Calculations on a (11-20) film of LaAuAs (about 9 Å thick (on the ordered crystal's own axes), with Ni for the outermost Au) with HISS yield a calculated band gap of 0.0 eV.
Calculations on a (100) slab of Ca2CuFeO3Se [P4/nmm, tetragonal] (5.7-Å-thick slab) with hybrid DFT (HSE06) yield a calculated band gap of 0.0 eV.
With DFT (r2SCAN), we obtain for a (001) slab of VAl12 [Im-3, cubic] (11.3-Å-thick slab) a calculated band gap of 0.0 eV.
With DFT (PBEsol), we obtain for a (100) slab of Ta4Nb5 [I4/mmm, tetragonal] (9.8-Å-thick slab) a calculated band gap of 0.0 eV.
With optB88-vdW, we obtain for a (10-10) slab of La3NiIn3Ge2 [P-62m, hexagonal] (12.9-Å-thick slab) a calculated band gap of 0.0 eV.
Calculations on a (001) slab of KZrF5 [Immm, orthorhombic] (13.7-Å-thick slab) with DFT (r2SCAN) yield a calculated band gap of 6.6 eV.
Calculations on iron digermanide (FeGe2) [P42/mnm, tetragonal] with PBEsol+DMFT yield a calculated band gap of 0.0 eV. Experiment gives FeGe2 (I4/mcm) a band gap of 0 eV (metallic, no gap).
With DFT (r2SCAN), we obtain for Mg5PdCu4 [P4/mmm] a calculated band gap of 0.0 eV.
With hybrid DFT (HSE06), we obtain for a (010) slab of BaPb4Se5 [Immm, orthorhombic] (12.4-Å-thick slab) a calculated band gap of 1.7 eV.
With DFT (PBEsol), we obtain for PtPd3P [C2/m, monoclinic] a calculated band gap of 0.0 eV.
With HSE03, we obtain for YRu2CP [Cmcm, orthorhombic] a calculated band gap of 0.0 eV.
With DFT (PBEsol), we obtain for a (110) slab of Mg2Y3Au2AgIn [Amm2, orthorhombic] (3.8-Å-thick slab) a calculated band gap of 0.0 eV.